Computed values

Q: What does PBE+D3 give for wurtzite ZnS [P63mc]?
A: The incompressibility is 79 GPa.
Measurements on it find a bulk modulus of 76 GPa (single crystal).

Q: What does MACE-MPA-0 (machine-learned potential) give for In3AgAu [C2]?
A: The incompressibility is 42 GPa.

Q: What does DFT (LDA) give for AlRbO2 [Fd-3m]?
A: The incompressibility is 104 GPa.

Task: estimate the PET-OMat-S+D3(BJ) (machine-learned potential) result for BiSrO2Cl [Cmcm].
Answer: incompressibility 43 GPa